First-principles data

formula, space group, system, theory, calculated VBM–CBM gap [eV], expt.
chalcopyrite-type ZnSiP2, -, "biaxial ε_∥ = -2.4%, (110) plane", GW (G0W0@r²SCAN), 1.73, "ZnSiP2 (chalcopyrite, I-42d): band gap = 2.1 eV (earlier experiments on single crystals)"
InAl3B2N6, P3m1, external pressure of 10 GPa, HSE06@PBE, 2.26, -
Mg4LaAl3, P4/mmm, -1% biaxial strain in the (100) plane, revTPSS, 0.00, -
TiNb2NiSi4, Pm, -, HSE06, 0.00, -
BaCa2NP, P4/mmm, external pressure of 4.5 GPa, r2SCAN, 0.00, -
TiSnPt10P2, I4/mmm, -, LDA, 0.00, -
2H-MoSSe, -, -, HSE06, 0.00, "MoSSe (P3m1): band gap = 1.96 eV (film, 1 layer, 13 K, scanning tunnelling spectroscopy)"
Cd6S2SeTe3, Cm, -, r2SCAN, 0.82, -